First-principles data

Crystal	Symmetry	Case	Method	Result	lab value
tetragonal scheelite BiVO4	I41/a	-	a fit to the RPA's screening (on r2SCAN's bands)	screening parameter μ 1.36 Å⁻¹	-
monoclinic Bi<sub>2</sub>AlCs<sub>3</sub>	P2<sub>1</sub>/c	-	r2SCAN+rVV10	shear modulus μ 6 GPa; Young's modulus E 15 GPa	-
rhombohedral NaC<sub>6</sub>	R3m	-	r2SCAN	density ρ 2.12 g cm⁻³; ΔE vs. competing phases 42 meV per atom; cohesive energy of the solid 6.64 eV/atom; DOS(E<sub>F</sub>) 0.25 per eV per atom	-
Cs2Ga2O(AsO4)2	P-1	-	r2SCAN	E<sub>f</sub> -1.83 eV/atom	-
hexagonal CuNaCs<sub>3</sub>SiAs<sub>3</sub>	P-6	-	r2SCAN with independent particles and HSE06's gap	variation of the optical absorption onset with polarisation 0.47 eV; high-frequency dielectric constant ε<sub>∞</sub> in the independent-particle approximation 7.51; photovoltaic efficiency limit for an absorber thickness of 500 nm 26.2 %; abs. coeff. (589 nm) 17.61 per μm	-
GaSO3Cl2F	P-1	-	r2SCAN+rVV10	density ρ 2.57 g cm⁻³; ΔE vs. competing phases 47 meV per atom; cohesive energy of the solid 3.77 eV/atom	-
ferroelectric perovskite TiCdO<sub>3</sub>	Pna2<sub>1</sub>	-	r2SCANh	ε<sub>inf</sub> 5.68; lowest zone-center optical phonon frequency 85 1/cm; ω<sub>max</sub>(Γ) with LO–TO splitting 804 1/cm	-
rock-salt ScN	-	-	r2SCANh	computed E<sub>g</sub>^dir 1.94 eV; density ρ 4.32 g cm⁻³	smallest direct gap = 2.1 eV (rock-salt), density = 4.21 g/cm³ (B1)
tetragonal ZnGeTeO<sub>6</sub>	P4<sub>2</sub>nm	-	r2SCAN	shear modulus μ 105 GPa; Young's modulus E 269 GPa	-
tetragonal AlZn<sub>2</sub>PN<sub>4</sub>	I-4	temperature: 300	Boltzmann equation in r2SCAN	average lattice thermal conductivity at 300 K from the Boltzmann transport equation with r2SCAN 41.34 W/(m K); lattice thermal conductivity along the least conductive direction at 300 K (r2SCAN) 39.0 W/(m K); highest-to-lowest directional ratio of lattice thermal conductivity κ<sub>l</sub> at 300 K obtained by solving the BTE with r2SCAN force constants 1.18; average frequency-normalised phonon linewidth at 300 K (Boltzmann transport, r2SCAN) 0.63 %; fractional contribution of intermode tunnelling to κ<sub>ph</sub> at T = 300 K from the phonon Boltzmann equation in r2SCAN 0.34 %	-
tetragonal TaCu<sub>2</sub>LiS<sub>4</sub>(001) surface	P-42m	-	r2SCAN	valence band maximum below the vacuum level 3.89 eV	-
orthorhombic CsXeF<sub>5</sub>(100) surface	Pnma	-	r2SCAN+rVV10	surface energy per unit area 0.27 J m⁻²	-
rhombohedral CaGeN<sub>2</sub>	R-3m	-	r2SCAN+rVV10	net spin moment 0.00 μB/atom	-
ilmenite-type MnNiO<sub>3</sub>	R-3	-	r2SCAN+U	computed E<sub>g</sub>^dir 2.43 eV	MnNiO3 (rhombohedral, R-3): band gap = 2.2 eV (nanostructure, UV-visible absorption)
tetragonal Hf<sub>2</sub>SiAsTe<sub>2</sub>	P-4m2	-	r2SCAN	bulk modulus K 37 GPa	-
tetragonal Fe<sub>2</sub>B	I4/mcm	-	r2SCAN	maximum on-site magnetic moment 2.45 Bohr magnetons; saturation magnetization 1.97 T; unsigned degree of spin polarisation at E<sub>F</sub> 58 %; energy change from FM to the most stable non-FM ordering 164 meV per magnetic atom	ordered moment = 1.9 μB (tetragonal CuAl2-type, for Fe), saturation magnetisation = 1.51 T (293 K)